First-principles data

crystal, symmetry, case, method, remark, maximum zone-center phonon frequency (no LO-TO splitting) [cm⁻¹], expt.
B2 RuZr, #221, -, SevenNet-0 (machine-learned potential), without LO-TO splitting, 75, -
hexagonal scandium mononitride, #186, on the lattice of InN, DFT (PBE), without LO-TO splitting, 507, "ScN (Fm-3m): highest zone-centre phonon = 340.7 cm⁻¹ (film, spectroscopic ellipsometry)"
defect chalcopyrite Al2CdTe4, -, -, DFT (PBE), without LO-TO splitting, 314, -
Sc2TiAlO6, P4/mmm, -, MACE-MPA-0 (machine-learned potential), without LO-TO splitting, 734, -
trigonal zirconium(IV) telluride, #164, -2% biaxial strain in the (0001) plane, PBE+D3(BJ), without LO-TO splitting, 232, -
rhombohedral Ru3CoTiSi10, #160, -, PET-OMat-S (machine-learned potential), without LO-TO splitting, 379, -
tetragonal silicon dioxide, #141, -, DFT (PBEsol), without LO-TO splitting, 922, "SiO2 (rutile (stishovite), P42/mnm): highest zone-centre phonon = 967 cm⁻¹ (Raman scattering)"
tetragonal TiFeLa2O6, #123, -, CHGNet 0.3.0 (machine-learned potential), without LO-TO splitting, 618, -
rhombohedral zinc germanium dinitride, #160, -, PW91, without LO-TO splitting, 733, "ZnGeN2 (Pna21): highest zone-centre phonon = 785.9 cm⁻¹ (single crystal, polarized micro-Raman)"
hcp palladium, #194, -, MACE-MPA-0 (machine-learned potential), without LO-TO splitting, 193, -
indium(III) nitride, -, -0.75% biaxial strain in the (0001) plane, DFT (PBE), without LO-TO splitting, 547, "InN (F-43m): highest zone-centre phonon = 457 cm⁻¹ (film, Raman scattering)"
rock-salt TiN, Fm-3m, -, DFT-LDA, without LO-TO splitting, 554, -
α-ditantalum carbide, #164, "-1.5% biaxial strain in the (0001) plane, other dimensions held", DFT-LDA, without LO-TO splitting, 707, -
rhombohedral antimony tritelluride, #166, -, DFT-LDA, without LO-TO splitting, 167, "highest zone-centre phonon = 165 cm⁻¹ (rhombohedral, Raman spectroscopy)"
cubic InAu4Sb, #216, -, MACE-MPA-0 (machine-learned potential), without LO-TO splitting, 176, -
orthorhombic ytterbium(II) hydride, #62, -, DFT (PBEsol), without LO-TO splitting, 1233, -